Simulation summary

As2LuPZn3 in P-6m2 | DFT-LDA | formation energy: -0.28 eV/atom
O6Si2Sn in C222 | RPBE+D3 (remark: doubtful: it includes the strain energy of another functional's geometry) | formation energy: -2.11 eV/atom
N2OTi2 in Cc | GGA-PBEsol | formation energy: -1.97 eV/atom
Li7Au2N3 in R-3m | MACE-MPA-0+D3(BJ) (machine-learned potential) | formation energy: -0.42 eV/atom
BiSbSnTe4, isolated sheet | SevenNet-0 (machine-learned potential) | formation energy: -0.25 eV/atom
GeS2Se2Si in P1, ordering with P1 symmetry, 58% of pairs unlike | PET-OMAD-S (machine-learned potential) | formation energy: -0.41 eV/atom
Ru2Ni6GeSi3 in Pm | GGA-PBEsol | formation energy: -0.50 eV/atom
Ag3Ge2Zn3 in Pmm2 | GGA-PBEsol (remark: doubtful: it includes the strain energy of another functional's geometry) | formation energy: 0.09 eV/atom
C2CuN2S2 in P-1 | DFT-LDA | formation energy: 0.20 eV/atom
ordered Zr0.5Ti0.5O2 in P-4m2 | LAK (remark: doubtful: it includes the strain energy of another functional's geometry) | formation energy: -3.48 eV/atom; vs experimental value: ZrTiO4 (orthorhombic alpha-PbO2 type, disordered, Pbcn): formation enthalpy = -2015 kJ/mol (powder, 298 K, oxide-melt solution calorimetry with tabulated oxide enthalpies)
NbSe2Te2W in P3m1 | GGA-PBEsol (remark: doubtful: it includes the strain energy of another functional's geometry) | formation energy: -0.46 eV/atom
InSbSeTe2 in R3m | PBE+D3(BJ) | formation energy: -0.25 eV/atom
Sr2SnRuO6 in P4/mmm | SevenNet-l3i5 (machine-learned potential) | formation energy: -1.91 eV/atom
MoSeTe in R3m | rev-vdW-DF2 | formation energy: -0.44 eV/atom
NbO8Rb3 in I-42m | GGA-PBEsol | formation energy: -1.44 eV/atom
ordered Sc0.75In0.25N in C2/m, ordering with C2/m symmetry, 38% of pairs unlike | GGA-PBE | formation energy: -1.34 eV/atom
AuBi3 in P4/mmm | GGA-PBE | formation energy: 0.22 eV/atom
CoHf6Ni3Si6 in Cm | PET-OMat-S (machine-learned potential) | formation energy: -0.86 eV/atom
CoNiRuSi6 in I4mm | TPSS (remark: doubtful: it includes the strain energy of another functional's geometry) | formation energy: -0.37 eV/atom
pyrite-type CdSe2 in Pa-3 | MACE-MPA-0+D3(BJ) (machine-learned potential) | formation energy: -0.38 eV/atom
Hg2S4SeZn3 in R3m | WC (remark: doubtful: it includes the strain energy of another functional's geometry) | formation energy: -0.49 eV/atom
CsLiNb2O6 in R3 | GGA-PBE | formation energy: -2.57 eV/atom
AlBa2NbO6 in P4/mmm | GGA-PBE | formation energy: -2.86 eV/atom
ordered Sn0.25Si0.25Ge0.5 in Pm, ordering with Pm symmetry, 56% of pairs unlike | GGA-PBE | formation energy: 0.06 eV/atom
Ti3TaSi8 in C222 | SevenNet-l3i5 (machine-learned potential) | formation energy: -0.56 eV/atom
TiVGe4 in F222 | SCAN (remark: doubtful: it includes the strain energy of another functional's geometry) | formation energy: -0.32 eV/atom
VSe2 in Pa-3 | DFT-LDA (remark: doubtful: it includes the strain energy of another functional's geometry) | formation energy: -0.44 eV/atom
BGa2N4Sc in Cm | GGA-PBEsol | formation energy: -0.70 eV/atom
C2TaV in P4/mmm | r²SCAN (remark: doubtful: it includes the strain energy of another functional's geometry) | formation energy: -0.60 eV/atom
GeSb2Se4 in R3m | r²SCAN+rVV10 | formation energy: -0.23 eV/atom
Mg3ZnSi2O8 in R-3m | GGA-PBE | formation energy: -2.56 eV/atom
W4S5Se3 in Pm, Pm order with 55% unlike pairs | DFT-LDA (remark: doubtful: it includes the strain energy of another functional's geometry) | formation energy: -0.87 eV/atom